DFT results

Formula; Space group; Method; Result; measured
NaSi3BO8; P-1; r²SCAN0; calculated direct band gap 8.51 eV; -
alpha-pentatantalum trisilicide; -; PBE0; "unit-cell edge length a 6.510 Å; length of lattice vector c 11.887 Å"; a = 6.503, c = 11.849 Å (experimental value quoted from Parthé et al. 1955)
hexagonal Ba3MgSb2O9; P6_3/mmc; HSEsol; ΔHf -2.44 eV per atom; -
bcc chromium; -; LDA; Cr spin magnetic moment ms 0.00 μB; ordered moment = 0.59 μB (bcc, spin-density-wave antiferromagnet, for Cr)
monoclinic Pb2VO2(SeO3)2Cl; P2_1; r²SCAN+D4; "unit-cell edge length a 8.327 Å; unit-cell edge length b 5.285 Å; length of lattice vector c 10.704 Å; interaxial angle β 111.67 degrees"; a = 8.333, b = 5.317, c = 10.71 Å (single crystal, 293 K, single-crystal X-ray diffraction, on the paper's own axes)
A15 V3Sn; -; GGA-PBE; magnetic moment per atom 0.00 μB/atom; -
potassium red bronze (KMo3O9); -; SCAN; "unit-cell edge length a 14.402 Å; unit-cell edge length b 7.654 Å; length of lattice vector c 6.384 Å; interaxial angle β 92.62 degrees"; -
monoclinic phosphorus pentaselenide; P2_1/c; optB88-vdW; ΔHf 0.01 eV per atom; -